Simulation summary

TaSSe, isolated sheet | DFT (PBEsol) | unit-cell parameter a: 3.387 Å | b-axis lattice constant: 5.859 Å | out-of-plane distance between the outermost atoms: 3.349 Å
B2 potassium chloride | r2SCAN meta-GGA | calculated widest gap in the density of states around EF: 5.817 eV | calculated E_gap (HOMO-LUMO): 5.817 eV; vs lab value: KCl (Fm-3m): optical gap = 7.8 eV (lowest absorption peak)
Se [P3121], Sb substituting for Se, 1 in 27 | DFT (PBEsol) | substitution energy E_sub: -0.01 eV
CoPd [P-6m2] | MEAM (force field) | mean atomic volume: 13.2 Å³ per atom
ordered Hf0.5Ti1.5N [Amm2] | PET-MAD-S 1.6 (machine-learned potential) | minimum optical phonon frequency ω_min at the Γ point (imaginary modes negative): 41.24 cm⁻¹
Sn3S5Se [P3m1] | SevenNet-l3i5+D3(BJ) (machine-learned potential) | G_VRH: 18.86 GPa | VRH Young's modulus: 48.04 GPa | elastic modulus C11: 110.0 GPa | elastic modulus C12: 41.90 GPa | elastic modulus C13: 15.03 GPa | elastic modulus C33: 29.99 GPa
Bi2O2S (bismuth oxysulfide) [I4/mmm], (101) surface plane, t_film = 11.1 Å | DFT (PBE) | electron affinity (EA): 3.07 eV
ordered GaTe0.5Se0.375S0.125 [P3m1] | PBE+D3(BJ) | mean atomic volume: 26.8 Å³ per atom
IrCo2Pt [I-4m2] | DFT (PBEsol) | near-Fermi-level density of states (DOS, window half-width ≈ 0.2 eV): 1.455 states/eV per atom | average Fermi velocity: 2.687 10⁵ m/s | spin polarization around the Fermi energy: -6.51 % | maximum atom-resolved spin moment: 1.605 μ_B
anatase-type ZrO2 [I41/amd] | r2SCAN meta-GGA | calculated direct band gap: 4.725 eV; vs lab value: ZrO2 (monoclinic, P21/c): smallest direct gap = 5.3 eV (electron energy loss spectroscopy)
Si4H, isolated sheet | HSE06 hybrid DFT | E_vac − E_VBM: 4.94 eV
NbWO4 [P-6m2], bismuth atom occupying a tungsten lattice site, 1-in-4 doping, with +1.5% equibiaxial strain parallel to (0001) | PBE+D3(BJ) | substitution energy E_sub: 6.05 eV